Calculated properties

Ca5BC4Cl3 in Cmcm by r2SCAN+rVV10 => ΔEf -1.19 eV per atom
ordered CeSe₀.₅S₀.₅ in #123 by DFT (r2SCAN) => ΔEf -2.23 eV per atom
Ge2VO6 in P42/mnm by r2SCAN+U => ΔEf -2.10 eV per atom
ScZr₃C₂ON in #6 by DFT (r2SCAN) => ΔEf -1.79 eV per atom
La₂N₂S in #15 by r2SCAN+rVV10 => ΔEf -1.85 eV per atom
HfSi₂O₆ in #136 by DFT (r2SCAN) => ΔEf -3.00 eV per atom
VAu4 in I4/m by DFT (r2SCAN) => ΔEf -0.09 eV per atom
SrMg4Pd in Cmcm by DFT (r2SCAN) => ΔEf -0.28 eV per atom
Fe₅Ni in #65 by DFT (r2SCAN) => ΔEf -0.05 eV per atom
Ce₄Te₃ in #220 by r2SCAN+rVV10 => ΔEf -1.42 eV per atom
Y₃RuGa₃ in #63 by DFT (r2SCAN) => ΔEf -0.67 eV per atom
PdSn3O8 in R-3m by r2SCAN+U+rVV10 => ΔEf -1.45 eV per atom
CsUO₃F in #11 by DFT (r2SCAN) => ΔEf -3.17 eV per atom
Y₅Te₇ in #12 by DFT (r2SCAN) => ΔEf -1.65 eV per atom
sanmartinite (ZnWO₄) by DFT (r2SCAN) => ΔEf -2.14 eV per atom; vs experiment: formation enthalpy -1231 kJ/mol (298 K, Kubaschewski's thermochemical tables)
MgBe15Se8S8 in Fmm2 by r2SCANh => ΔEf -1.10 eV per atom
ScZrO₂ in #166, spin-restricted by DFT (r2SCAN) => ΔEf -2.87 eV per atom
Sr₃GaN₃ in #176 by DFT (r2SCAN) => ΔEf -0.80 eV per atom
KTmHgS₃ in #63 by r2SCAN+rVV10 => ΔEf -1.48 eV per atom
WAl₄ in #8 by DFT (r2SCAN) => ΔEf -0.15 eV per atom
2H-SiC in P63mc by HSEsol => ΔEf -0.31 eV per atom; vs experiment: SiC (phase not stated): formation enthalpy -67 kJ/mol (298 K)
Sc₂GeTe in #166 by DFT (r2SCAN) => ΔEf -1.18 eV per atom
Li₂BaMg(PO₄)₂ in #147 by hybrid DFT (HSE06) => ΔEf -2.74 eV per atom
Hf₃GaN in #63 by DFT-PBEsol => ΔEf -1.11 eV per atom
KHTeOF₄ in #4 by r2SCAN+rVV10 => ΔEf -2.22 eV per atom
ZrFe₂Si₂ in #57, spin-restricted by DFT (r2SCAN) => ΔEf -0.44 eV per atom
Pt₂CdH₂ in #139 by DFT (r2SCAN) => ΔEf -0.02 eV per atom
Sm₁₀Te₁₉ in #86 by r2SCAN+rVV10 => ΔEf -1.52 eV per atom
TlBi16Mg7O48 in Fmmm by DFT-PBEsol => ΔEf -1.25 eV per atom
Co11RhGa24 in I4/mmm by DFT (r2SCAN) => ΔEf -0.23 eV per atom
RaNb₈O₁₄ in #55 by DFT (r2SCAN) => ΔEf -2.76 eV per atom
mullite-type GdMn₂O₅ by DFT (r2SCAN) => ΔEf -2.70 eV per atom